- Ga₄SnSb₂Se (I4̄2m), temperature: 600, carriers: electrons, doping: 19: r2SCAN share of polar phonons in the pure crystal's scattering of electrons at 600 K 83 %, rate at which polar phonons scatter electrons in the pure crystal at 600 K 12.3 per ps, electrons' deformation potential 6.5 eV, electronic permittivity, as AMSET was given it 15.4
- Fe₅Co₄Ge (C2/m): r2SCAN+DMFT at 600 K with a fixed double counting resistivity's change with a tenth of the assumed scattering rate 5 %, paramagnet's power factor at 600 K by DMFT 0.8 μW/(cm K²), paramagnet's electronic thermal conductivity at 600 K by DMFT 11.7 W/(m K)
- CuV₂O₆ (P1̄): r2SCAN+U formation energy -1.99 eV per atom
- LiFeSi (P21/m): r2SCAN formation energy -0.13 eV per atom
- Cu₂₃Ag₁₇ (P1): r2SCAN net magnetic moment 0.00 μB per atom
- MgZn₂Se₃ (Cc): HSE06 lattice thermal conductivity along a at 300 K by the Boltzmann equation in HSE06 11.94 W/(m K), lattice thermal conductivity along b at 300 K by the Boltzmann equation in HSE06 10.69 W/(m K), lattice thermal conductivity along c at 300 K by the Boltzmann equation in HSE06 11.91 W/(m K), free path beyond which half of the heat is carried at 300 K by the Boltzmann equation in HSE06 151.2 nm, mean lattice thermal conductivity with one isotope of each element at 300 K by the Boltzmann equation in HSE06 11.87 W/(m K), share of the heat-carrying phonons' scattering that is by four-phonon collisions at 300 K by the Boltzmann equation in HSE06 13.6 % [experimental value: MgZn2Se3 (alloy, P63mc): thermal conductivity 2.287 W/(m K) (295 K, photopyroelectric calorimetry)]
- AgZnGaTe₃ (I4̄2d), temperature: 300: Boltzmann equation in r2SCAN+rVV10 mean lattice thermal conductivity in r2SCAN with dispersion forces at 300 K 2.3 W/(m K), lattice thermal conductivity in its worst direction at 300 K by the Boltzmann equation in r2SCAN 1.98 W/(m K), ratio of the best direction's lattice thermal conductivity to the worst's at 300 K by the Boltzmann equation in r2SCAN 1.23, mean width of the phonons, as a share of their frequency, at 300 K by the Boltzmann equation in r2SCAN 2.10 %
- VB₂O₄ (C2/c): r2SCAN+U computed least direct gap 3.69 eV
- Ti2CH (R-3m), (0001) surface: r2SCAN surface energy 1.35 J/m²
- RaNiS₂ (Cmcm), wavelength: 430, thickness: 400, diameter: 20, bias: 0.8, gap: HSE06, bands: semilocal, electron mobility: 26: a device simulation on DFT inputs (remark: with an input set by hand) mobility of electrons in the photodiode 26.0 cm²/(V s)
- BiSc₃Se₂ (C2/c): isotropic Eliashberg theory in r2SCAN superconducting temperature by isotropic Eliashberg theory 1.6 K
- Ca₃Au (Pnma): r2SCAN shear modulus 11 GPa, Young's modulus 28 GPa
- Mg₃HgTe₄ (P4̄3m): Boltzmann equation in r2SCAN share of the lattice thermal conductivity that is tunnelling between modes at 300 K by the Boltzmann equation in r2SCAN 3.41 %, ratio of the best direction's lattice thermal conductivity to the worst's at 300 K by the Boltzmann equation in r2SCAN 1.00, lattice thermal conductivity in its worst direction at 300 K by the Boltzmann equation in r2SCAN 2.50 W/(m K), mean width of the phonons, as a share of their frequency, at 300 K by the Boltzmann equation in r2SCAN 1.81 %, mean lattice thermal conductivity in r2SCAN at 300 K 2.5 W/(m K)
- ScTiO (P4/nmm): Meep, on r2SCAN wire-grid extinction ratio at 193 nm 13.5 dB, wire-grid transmittance at 193 nm 25 %
- zircon-type LuVO4 (I41/amd): r2SCANh static dielectric constant 11.3
- Bi₃MgO₆ (R3̄): r2SCAN+rVV10 width of the hyperbolic range of photon energy 0.00 eV, chroma C* 6, lightness L* 46, redness a* 3, yellowness b* -5, least plasma energy over polarisations 0.35 eV
- Ni₇Pt (Fm3̄m): r2SCAN volume 11.3 Å³ per atom
- orthorhombic SiS₂ (Ibam): Boltzmann equation in r2SCAN+rVV10 share of the lattice thermal conductivity that is tunnelling between modes at 300 K by the Boltzmann equation in r2SCAN 0.85 %, ratio of the best direction's lattice thermal conductivity to the worst's at 300 K by the Boltzmann equation in r2SCAN 33.02, lattice thermal conductivity in its worst direction at 300 K by the Boltzmann equation in r2SCAN 1.07 W/(m K), mean width of the phonons, as a share of their frequency, at 300 K by the Boltzmann equation in r2SCAN 1.82 %, mean lattice thermal conductivity in r2SCAN with dispersion forces at 300 K 12.51 W/(m K)
- (101̄2) CrCo₃ surface (P6̄m2): r2SCAN surface energy 2.31 J/m²
- AgMn(PO₄)₂ (C2/m): r2SCAN+U formation energy -1.92 eV per atom
- Mo₂C (Pbcn): phonons alone in r2SCAN, at 300 K mean free path of electrons at 300 K in r2SCAN, with any correction for spin-orbit coupling 3.4 nm, phonon-limited resistivity at 300 K in r2SCAN, with any correction for spin-orbit coupling 34.51 μΩ cm
- Tm4Mo4O11 (Pbam): r2SCANh (remark: 4f moments left out) net magnetic moment 0.00 μB per atom
- Sr₂PtGa (R3m): vdW-DF-cx volume 32.6 Å³ per atom
- HoAlO3 (Pnma): r2SCAN formation energy -3.68 eV per atom
- NaGdTiO4 (Pbcm): harmonic phonons (r2SCAN+U, with PBEsol's Born charges) lowest optical phonon at Γ (negative if imaginary) by r2SCAN+U -83 cm⁻¹, highest phonon at Γ without the LO shift by r2SCAN+U 905 cm⁻¹, lowest phonon among the waves that double the cell (negative if imaginary) by r2SCAN+U -75 cm⁻¹, most imaginary phonon (negative, or 0 if there is none) by r2SCAN+U -83 cm⁻¹, top of the phonon spectrum by r2SCAN+U 914 cm⁻¹
- Y3GeTe2 (Immm), (103) surface: r2SCAN+rVV10 surface energy 0.77 J/m²
- CoPt₃O₆ (Cmmm): r2SCAN+U density 11.00 g/cm³, energy above competing phases -35 meV/atom
- LaPt5 (P6/mmm), start: r²SCAN: G₀W₀@r2SCAN lifetime of electrons at 2 eV by G0W0 12.0 fs, inelastic mean free path of electrons at 2 eV by G0W0 3.6 nm, lifetime of holes at 2 eV by G0W0 4.9 fs, inelastic mean free path of holes at 2 eV by G0W0 1.1 nm, inelastic mean free path of electrons at 5 eV by G0W0 1.5 nm
- MnP-type RhAs: LDA formation energy -0.51 eV per atom
- Ga₃VO₇ (R3m): r2SCAN, harmonic lowest optical phonon at Γ (negative if imaginary) by r2SCAN 37 cm⁻¹, highest phonon at Γ without the LO shift by r2SCAN 1014 cm⁻¹, lowest phonon among the waves that double the cell (negative if imaginary) by r2SCAN 54 cm⁻¹, most imaginary phonon (negative, or 0 if there is none) by r2SCAN 0 cm⁻¹, top of the phonon spectrum by r2SCAN 1042 cm⁻¹, mean phonon frequency by r2SCAN 398 cm⁻¹
- beta-TaON (P21/c): Slack's formula on r2SCAN's elastic constants lattice thermal conductivity at 300 K by Slack's formula 16.3 W/(m K)
- Mg₂InPN₄ (Pmn2₁): HSE06+D3 computed least direct gap 3.49 eV, density 4.51 g/cm³, energy above competing phases 9 meV/atom